First-principles data

Crystal  Symmetry  Case  Theory  Remark  Ionization energy [eV]  measured
tetragonal Rb4HCl3 (110)  P4/mmm  t_film = 12.9 Å  DFT (PBEsol)  -  3.93  -
rhombohedral yttrium orthoaluminate (11-20)  R-3c  t_film = 10.6 Å  SCAN  -  6.77  -
orthorhombic aluminum oxychloride  Pmmn  atomically thin sheet, 2 layers thick  DFT (r2SCAN)  -  8.22  -
wurtzite zinc oxide (10-10)  P6_3mc  t_film = 8.5 Å  optB88-vdW  -  5.87  ionisation energy 7.82 eV ((10-10) face)
wurtzite indium antimonide (11-20)  -  t_film = 6.9 Å  DFT (PBEsol)  -  4.94  InSb (F-43m): ionisation energy 4.9 eV
B1 rubidium chloride (001)  -  t_film = 10.0 Å  HSE06@PBE  -  7.02  -
Si5C3  -  sheet  DFT (PBEsol)  -  4.91  -
trigonal SnPb2S2Se (11-20)  P3m1  t_film = 8.5 Å  DFT-LDA  -  4.71  -
tetragonal lead(II) oxide  P4/nmm  atomically thin sheet, 2 layers thick  rVV10  -  4.47  -
trigonal potassium aluminum molybdate (10-10)  P-3m1  t_film = 9.7 Å  DFT (r2SCAN)  -  6.54  -
cubic ytterbium telluride (001)  Fm-3m  t_film = 15.6 Å  r2SCAN+D4  4f levels left out  4.93  -
orthorhombic barium chloride (001)  -  t_film = 18.7 Å  HSE06@PBE  -  7.53  -
wurtzite GaP  P63mc  (10-10) surface, 10.1 Å film  DFT (PBE)  -  5.25  GaP (F-43m): ionisation energy 6.05 eV
monoclinic barium lanthanum niobium oxide (Ba2LaNbO6)  C2/m  (010) face, t_film = 6.1 Å  DFT (PBEsol)  -  4.33  -
monoclinic Mo2W2S5Se3  Cm  atomically thin sheet, 2 layers thick  r2SCAN+rVV10  doubtful  4.81  -
BiSbSe2Te  R3m  sheet, 2 layers  r2SCAN+rVV10  -  5.62  -
rhombohedral Cd2AsPSe6  R3  atomically thin sheet, 4 layers thick  r2SCAN+D3(BJ)  doubtful  6.17  -
hexagonal WSeTe  P6_3mc  atomically thin sheet, 2 layers thick  hybrid DFT (HSE06)  doubtful  5.67  -
hexagonal lanthanum oxide (0001)  P-3m1  t_film = 18.1 Å  DFT (r2SCAN)  -  5.68  -
rhombohedral Sb2Se2Te  R-3m  atomically thin sheet, 2 layers thick  PBEsol+D3(BJ)  -  5.28  -
rhombohedral Li4PCl (11-20)  R-3m  t_film = 4.2 Å  DFT (PBE)  -  3.84  -
zinc-blende InP  F-43m  (110) surface, 8.4 Å film  PBE+D3(BJ)  -  5.26  ionisation energy 5.69 eV ((110) face, photothreshold)
rhombohedral molybdenum disulfide  -  atomically thin sheet, 1-layer slab  HSE06@PBE  -  6.11  MoS2 (2H monolayer, P63/mmc): ionisation energy 6.02 eV (monolayer, UPS)
zinc-blende GaSb  F-43m  (110) surface, 11.0 Å film  DFT (r2SCAN)  -  4.70  ionisation energy 4.91 eV ((110) face)
β-magnesium chloride  -  atomically thin sheet, 1-layer slab  PBE+D3(BJ)  -  8.22  -
orthorhombic lanthanum tantalate (010)  -  t_film = 7.5 Å  DFT (PBE)  -  6.33  -
orthorhombic lithium bismuth antimonide (Li9Bi2Sb)  Immm  (001) face, t_film = 14.0 Å  optB88-vdW  -  4.24  -
LaNO4  I41/amd  (110) surface, 5.0 Å film  PBE0@PBE  -  7.86  -
rhombohedral scandium aluminate (11-20)  R3c  t_film = 10.1 Å  DFT (PBEsol)  -  6.67  -
AlCl3  -  sheet, under +1% of biaxial strain in its plane  DFT (PBEsol)  -  7.93  -
rhombohedral magnesium tin arsenide (MgSnAs2)  R3m  (11-20) face, t_film = 8.7 Å  vdW-DF-cx  -  5.19  -
trigonal SnGe2Se2Te (11-20)  P3m1  t_film = 6.2 Å  HSE06@PBE  -  5.09  -